Simulation summary

formula & symmetry & system & functional & remark & result & observed \\
\hline
indium phosphide InP & - & - & PBEsol & - & average lattice thermal conductivity at 300 K 66.50 W/(m K); direction-averaged lattice contribution to the thermal conductivity at 300 K with every element isotopically pure 67.25 W/(m K) & thermal conductivity = 68 W/(m K) (300 K, handbook value) \\
hexagonal ordered Mg₀.₅Zn₀.₅O & P6̄m2, #187 & +2% biaxial strain parallel to (0001) & PET-MAD-S 1.6 (machine-learned potential) & - & average lattice thermal conductivity at 300 K 27.43 W/(m K); lattice thermal conductivity κ⊥ (normal to c) at 300 K 21.66 W/(m K); lattice contribution to the c-axis thermal conductivity at 300 K 38.98 W/(m K); direction-averaged lattice contribution to the thermal conductivity at 300 K with every element isotopically pure 28.33 W/(m K) & - \\
CaMg2Bi2 & P-3m1 & - & PET-OMat-S+D3(BJ) (machine-learned potential) & - & average lattice thermal conductivity at 300 K 3.930 W/(m K); lattice thermal conductivity κ⊥ (normal to c) at 300 K 3.779 W/(m K); lattice contribution to the c-axis thermal conductivity at 300 K 4.232 W/(m K); direction-averaged lattice contribution to the thermal conductivity at 300 K with every element isotopically pure 3.943 W/(m K) & thermal conductivity = 2.91 W/(m K) (polycrystal, 295 K, less the electrons' part, measured total less Wiedemann-Franz electronic part) \\
rhombohedral GaF₃ & - & - & PBEsol & doubtful & average lattice thermal conductivity at 300 K 9.311 W/(m K); lattice thermal conductivity κ⊥ (normal to c) at 300 K 8.019 W/(m K); lattice contribution to the c-axis thermal conductivity at 300 K 11.89 W/(m K); direction-averaged lattice contribution to the thermal conductivity at 300 K with every element isotopically pure 9.335 W/(m K) & - \\